Within DFT-LDA, Na3HI2 in P4/mmm (remark: doubtful) is found to have a mean electron effective mass of 0.62 m_e.

A sheet of C (carbon) was studied in rSCAN, where its lowest optical phonon at the zone centre (negative if imaginary) equals 898.0 cm⁻¹.

Within PET-MAD-S 1.6 (machine-learned potential), HfSi5N8 in I-4 (remark: without LO-TO splitting) is found to have a highest zone-center phonon frequency of 985 cm-1.

ordered GaSe0.5S0.5 in P6_3mc, no. 186 (-2% axial strain in the [1-100] direction) was studied in PBE+D3(BJ), where its static dielectric constant equals 9.

Within GGA-PBE, B6N5P in R3, no. 146 (-3.6% equibiaxial strain in (0001), other strain components zero) is found to have a hole mass (harmonic mean over directions) of 0.759 m_e.

ordered Cd0.2Hg0.8Se in R3m, no. 160 was studied in GGA-PBEsol, where its density equals 7.535 g/cm³, its mean distance to the nearest neighbour equals 2.655 Å, its lattice constant a equals 4.340 Å, its lattice constant c equals 53.09 Å and its mean distance from the Se site to its 4 nearest neighbours equals 2.656 Å.

Experiment gives unstrained CaTi4P6O24 (NaSiCON type, R-3) a = 8.375, c = 22.061 Å. Within GGA-PBEsol, NASICON-type CaTi4P6O24 (+2.25% axial strain in the [0001] direction) is found to have a lattice constant a of 8.375 Å, a lattice constant c of 22.41 Å, a density of 2.932 g/cm³, a mean distance to the nearest neighbour of 1.605 Å, a shortest distance from Ca to its first shell of neighbours of 2.454 Å and a longest distance from Ca to its first shell of neighbours of 2.454 Å.

CaGe2O5 in P-1 (+1.5% uniaxial strain along [010]) was studied in rigid-ion Morse (force field) (remark: doubtful), where its energy relative to the unstrained cell equals 1.047 meV/atom and its uniaxial stress, positive in tension equals 1.661 GPa.

Within HSE06@PBE, Sn3SiC4 in P-43m (+1.5% biaxial strain in the (001) plane, other dimensions held) is found to have a computed band gap of 2.3 eV.

Within GGA-PBE, Pt3Zn3SnSb in Pmm2, no. 25 (+0.75% (100) biaxial strain) is found to have a longest distance from Sb to its first shell of neighbours of 3.098 Å and a strain normal to the (100) plane of -1.087 %.

Within PET-OMat-S (machine-learned potential), In2Ga3AlAs6 in Cm (+2% uniaxial strain along [100], other dimensions held) is found to have an energy relative to the unstrained cell of 3.482 meV/atom and a uniaxial stress, positive in tension of 2.141 GPa.

Within HSE, a sheet of Li4OI2 (biaxial in-plane strain ε = +2.25%) is found to have an electron affinity of 1.3 eV.

As measured, Hf2SSe3 (alloy, P-3m1) has a band gap of 1.35 eV (300 K, optical absorption edge). Hf2SSe3 in P3m1 was studied in r²SCAN, where its computed band gap equals 0.6 eV.

In experiments on unstrained PbF2 (Fm-3m), the band gap is 5.84 eV (298 K, reflectance). Within HSE06@PBE, alpha-lead fluoride in Pnma, no. 62 (-0.5% (010) biaxial strain) is found to have a computed smallest direct gap of 5.781 eV.

As measured, CoCr2O4 (Fd-3m) has a band gap of 2.5 eV (single crystal, 10 K, optical conductivity onset from reflectivity). cobalt chromite spinel was studied in HSE, where its computed band gap equals 3.8 eV.

Within GGA-PBEsol, SrIn2Ag in P4/mmm, no. 123 (+1.5% axial strain in the [100] direction) (remark: doubtful) is found to have an energy relative to the unstrained cell of 0.930 meV/atom.

W3SnSSe7 in P3m1, no. 156 (-0.8% (0001) biaxial strain) was studied in PBE+D3(BJ), where its volume equals 20 Å³/atom.

L10 NiFe in P4/mmm, no. 123 (-4.5% equibiaxial strain in (001), other strain components zero) was studied in GGA-PBEsol, where its lowest optical phonon at the zone centre (negative if imaginary) equals 234.1 cm⁻¹.

Within GGA-PBEsol, InAl2Sb3 in P3m1, no. 156 is found to have a computed band gap of 0.7 eV.

wurtzite magnesium oxide in P6_3mc, no. 186 (in the ZnO lattice) was studied in r²SCAN, where its hole mass (harmonic mean over directions) equals 1.145 m_e.

Na3PSe3 in P2_13, no. 198 was studied in PET-OMAD-S (machine-learned potential) (remark: without LO-TO splitting), where its highest zone-center phonon frequency equals 348 cm-1.

Within GFN1-xTB (tight binding), WMo3S6Se2 in P-6m2 (remark: doubtful: it relaxed to a cell whose proportions differ from the given one's by over 8%) is found to have a computed smallest direct gap of 0.490 eV.

ordered Sn0.25Ge0.75S in Pm, no. 6 (under uniaxial strain of +1% in the [100] direction, other dimensions fixed) was studied in GGA-PBEsol, where its energy relative to the unstrained cell equals 0.399 meV/atom and its uniaxial stress, positive in tension equals 0.658 GPa.

AgCuAl2 in P4mm, no. 99 (+1.5% axial strain in the [100] direction) was studied in GGA-PBEsol, where its density of states within about 0.2 eV of the Fermi level equals 0.368 states/eV per atom and its uniaxial stress, positive in tension equals 0.928 GPa.